Simulation summary

thortveitite-type Sc2Si2O7, ε_[001] = +1%, uniaxial | r²SCAN | computed band gap: 4.95 eV
CaMg2As2 (P-3m1) | HSE06 | computed band gap: 1.93 eV
InGaS2 (P21/m), +2.4% biaxial strain in the (010) plane | r²SCANh | computed band gap: 1.74 eV
zinc blende CdSe (F-43m) | GW (G0W0 from PBEsol) | computed band gap: 1.21 eV [experiment: band gap = 1.7 eV (sphalerite, 300 K, direct)]
Cs3TlCl4 (I4/mmm) | DSH+SOC | computed band gap: 6.10 eV
Sr2Ni2Si5Ge (Amm2) | optB88-vdW | computed band gap: 0.00 eV
YCuOS (P4/nmm), at 5 GPa | HSE06 | computed band gap: 2.97 eV
Ba2InAlO5 (Imma) | AM05 | computed band gap: 1.94 eV
BaPbF6 (R-3m), using the BaSnF6 cell parameters | HSE06 | computed band gap: 5.41 eV
Sr2ZnAlIn2 (P1) | r²SCAN+D3(BJ) | computed band gap: 0.00 eV
Ba2AuCuP2 (P-6m2) | HSE06 | computed band gap: 0.00 eV
NbTa3 (P42/mmc) | HSEsol+SOC | computed band gap: 0.00 eV
In2AlBP4 (I-42m) | HISS+SOC | computed band gap: 2.04 eV
AlBN2 (P-4m2), under uniaxial strain of -4.5% in the [100] direction, other dimensions fixed | r²SCAN | computed band gap: 2.70 eV
Li3Zr3Pd2PtGa3 (Imm2) | GW (G0W0 from PBEsol) | computed band gap: 1.24 eV
ZrO2 (P42/nmc), +2% uniaxial strain along [001] | HSE06 | computed band gap: 5.79 eV [experiment: unstrained ZrO2 (tetragonal, P42/nmc): band gap = 5.8 eV]
Zr2VSi2 (P4/mbm) | HSE06 | computed band gap: 0.00 eV
SnGeS4 (I-4), under biaxial strain of +4.5% in the (100) plane, other dimensions fixed | sX-LDA | computed band gap: 2.75 eV
RbHgScF6 (P312), ε_[11-20] = -2.4%, uniaxial | HSE06 | computed band gap: 5.41 eV
Rh2CdMg3 (Cmmm) | PBEsol+DMFT | computed band gap: 0.00 eV
Li3TaO4 (C2/m), (001) biaxial strain, ε = +1% | HSE06 | computed band gap: 3.91 eV [experiment: unstrained Li3TaO4 (alloy, Fm-3m): band gap = 4.65 eV]
Sc3In3GaN7 (R3m) | HSE06 | computed band gap: 1.71 eV
W2RuNi (P4/mmm) | LDA | computed band gap: 0.00 eV
Mg2V2O7 (P-1) | HSE06 | computed band gap: 4.32 eV